{"compound": "orthorhombic K2PbPCl", "space_group": "Cmmm, No. 65", "method": "DFT (LDA)", "formation energy [eV/atom]": -0.8}
{"compound": "trigonal PtTe2 (platinum ditelluride)", "space_group": "P-3m1, No. 164", "system": "neutral Te antisite on the Pt site, 27-atom host supercell, Te-rich regime", "method": "PET-OMat-S (machine-learned potential)", "energy of formation [eV]": 0.7}
{"compound": "Si3GeO8", "space_group": "C2", "method": "rigid-ion Morse (force field)", "volume per atom [Å3/atom]": 14}
{"compound": "sinoite (disilicon dinitride oxide)", "system": "(010)-oriented surface, 11.0 Å thin film", "method": "DFT (LDA)", "conduction band minimum below the vacuum level [eV]": 3.7}
{"compound": "rutile GeO2", "space_group": "P42/mnm", "system": "(110) surface, 12.7 Å film", "method": "DFT (LDA)", "conduction band minimum below the vacuum level [eV]": 7.0}
{"compound": "tetragonal CoNiSi4", "space_group": "P4/mmm, No. 123", "system": "(101)-oriented surface, 9.2 Å thin film", "method": "DFT-PBE", "vacuum work function [eV]": 4.9}
{"compound": "monoclinic SiO2 (silica)", "space_group": "Cc, No. 9", "system": "(010)-oriented surface, 8.8 Å thin film", "method": "HSE06@PBE", "ionization potential (IP) [eV]": 8.0, "measured": "SiO2 (amorphous): ionisation energy = 9.4 eV"}
{"compound": "orthorhombic MgSiP2O8", "space_group": "Amm2, No. 38", "system": "neutral P vacancy (site 1 of 2), 24-atom supercell", "method": "SCAN", "total spin moment per cell [μ_B]": 3, "largest local magnetic moment (spin contribution) [μ_B]": 0.793}
{"compound": "rhombohedral PbPTe3", "space_group": "R-3, No. 148", "system": "two-dimensional (2D) nanosheet, number of layers: 1", "method": "rSCAN", "remark": "doubtful: it includes the strain energy of another functional's geometry", "formation energy [eV/atom]": -0.1}
{"compound": "tetragonal Ba4BiSb", "space_group": "I4mm, No. 107", "method": "PET-MAD-S 1.6 (machine-learned potential)", "formation energy [eV/atom]": -1.1}
{"compound": "cubic LiF (lithium fluoride)", "space_group": "Fm-3m, No. 225", "system": "(110)-oriented surface, 4.3 Å thin film", "method": "PBE+D3(BJ)", "ionization potential (IP) [eV]": 6.8, "measured": "LiF (Fm-3m): ionisation energy = 12 eV (photoemission threshold, Eg + Ea)"}
{"compound": "tetragonal ordered Ge0.5Si2.5N4", "space_group": "I-4, No. 82", "system": "Ce incorporated on the Si sublattice (site 1 of 2), sublattice concentration 1/10", "method": "DFT-PBEsol", "substitution energy E_sub [eV]": 0.7}
{"compound": "RbLiF2", "space_group": "C2/c", "system": "(001) surface, 11.6 Å film", "method": "DFT-PBEsol", "conduction band minimum below the vacuum level [eV]": 0.8}
{"compound": "hexagonal Nb3Te4", "space_group": "P63/m, No. 176", "system": "(0001)-oriented surface, 5.5 Å thin film", "method": "DFT-PBE", "average nearest-neighbor distance ⟨d_NN⟩ [Å]": 2.745, "height difference between the highest and lowest nuclei in the film [Å]": 4.279, "min. internuclear distance [Å]": 2.647}
{"compound": "full-Heusler NbFe2Al", "space_group": "Fm-3m", "system": "(110) surface, 8.4 Å film", "method": "DFT-PBE", "remark": "doubtful", "surface energy σ [J/m2]": 2.6}
{"compound": "monoclinic ordered Ge1.5Si1.5N4", "space_group": "Cc, No. 9", "system": "B incorporated on the Ge sublattice (site 1 of 3), sublattice concentration 1/6", "method": "DFT-PBEsol", "substitution energy E_sub [eV]": 0.4}
{"compound": "trigonal ordered Ge0.25Si0.75", "space_group": "P3m1, No. 156", "system": "P incorporated on the Si sublattice (next to 1 Ge and 3 Si), sublattice concentration 1/27", "method": "MS2", "remark": "doubtful: it includes the strain energy of another functional's geometry", "substitution energy E_sub [eV]": 0.4}
{"compound": "tetragonal HgCr2S4 (mercury chromium sulfide)", "space_group": "I41/amd, No. 141", "method": "DFT-PBE", "largest local magnetic moment (spin contribution) [μ_B]": 2.869, "measured": "HgCr2S4 (Fd-3m): ordered moment = 2.7 μB (for Cr, give or take 0.1, at 1.5 K, by neutron diffraction, on a powder)"}
{"compound": "rhombohedral SnBiSbTe4", "space_group": "R3m, No. 160", "system": "two-dimensional (2D) nanosheet, layer count 2", "method": "rev-vdW-DF2", "cleaving energy [J/m2]": 0.4}
{"compound": "AlIn5P6", "space_group": "P31m", "method": "DFT-PBE", "formation energy [eV/atom]": -0.3}
{"compound": "monoclinic ordered TiSi0.875Ge0.125", "space_group": "C2/m, No. 12", "method": "DFT (r2SCAN)", "average DOS within approximately ±0.4 eV of the Fermi level [states/eV per atom]": 0.536}
{"compound": "tetragonal Al2MnCu", "space_group": "P4/mmm, No. 123", "system": "(110)-oriented surface, 7.9 Å thin film", "method": "DFT-PBEsol", "average DOS within approximately ±0.2 eV of the Fermi level [states/eV per atom]": 0.587, "spin polarization near E_F [%]": -4.85, "largest local magnetic moment (spin contribution) [μ_B]": 2.835}
{"compound": "monoclinic MgCdZnO3", "space_group": "Cm, No. 8", "system": "(010)-oriented surface, 6.6 Å thin film", "method": "r2SCAN+D3(BJ)", "ionization potential (IP) [eV]": 5.9}
{"compound": "monoclinic Li3Al2GaO6", "space_group": "C2/m, No. 12", "system": "(010)-oriented surface, 4.3 Å thin film", "method": "DFT-PBEsol", "surface energy σ [J/m2]": 2.2}
{"compound": "tetragonal FeIn2S4 (iron indium sulfide)", "space_group": "I41/amd, No. 141", "method": "DFT-PBEsol", "average DOS within approximately ±0.4 eV of the Fermi level [states/eV per atom]": 0.378, "spin polarization near E_F [%]": -90.83, "largest local magnetic moment (spin contribution) [μ_B]": 3.054}
{"compound": "2H-zinc sulfide", "system": "(11-20)-oriented surface, 3.8 Å thin film", "method": "HSE06@PBE", "calculated electronic band gap [eV]": 4.3, "measured": "bulk ZnS (2H, P63mc): band gap = 3.91 eV (2 K, gap at Gamma)"}
{"compound": "monoclinic ordered InSe0.5S0.5", "space_group": "C2/m, No. 12", "method": "PBE+D3(BJ)", "lowest Γ-point phonon frequency excluding acoustic modes (imaginary reported as negative) [cm⁻¹]": 41.25}
{"compound": "hexagonal Be2YN2Br", "space_group": "P-6m2, No. 187", "method": "DFT (r2SCAN)", "average DOS within approximately ±0.2 eV of the Fermi level [states/eV per atom]": 0.306}
{"compound": "MgZnO2", "space_group": "P3m1", "system": "(11-20) surface, 4.9 Å film", "method": "DFT-PBE", "conduction band minimum below the vacuum level [eV]": 3.0}
{"compound": "trigonal ordered In0.25Al0.75N", "space_group": "P3m1, No. 156", "system": "Zn incorporated on the Al sublattice (site 1 of 3), sublattice concentration 1/12", "method": "DFT-PBEsol", "a [Å]": 3.208, "cell length c [Å]": 10.54, "doped-site bond distance d_avg, averaged over the 4 nearest neighbours [Å]": 2.011, "change in cell volume per atom [%]": 0.816}
{"compound": "tetragonal LiPd2AsO4", "space_group": "P4/nmm, No. 129", "method": "DFT-PBE", "mass density [g cm⁻³]": 5.714, "average nearest-neighbor distance ⟨d_NN⟩ [Å]": 1.996, "a [Å]": 6.840, "cell length c [Å]": 4.456, "mean bond length at the As site for 4-fold coordination [Å]": 2.003}
{"compound": "tetragonal Sr2CaAsBr3", "space_group": "P4/mmm, No. 123", "method": "PET-OMat-S (machine-learned potential)", "polycrystalline shear modulus in the Voigt-Reuss-Hill approximation [GPa]": 19.97, "Young's modulus (Voigt–Reuss–Hill average) [GPa]": 49.76, "ω_max(Γ) of the simulation cell [cm⁻¹]": 154.9, "E_mix (ref. Ca3AsBr3 and Sr3AsBr3, both Pm-3m) [meV atom⁻¹]": 14.77, "Poisson's ratio (Hill)": 0.246, "polycrystalline longitudinal sound velocity [km/s]": 4.002}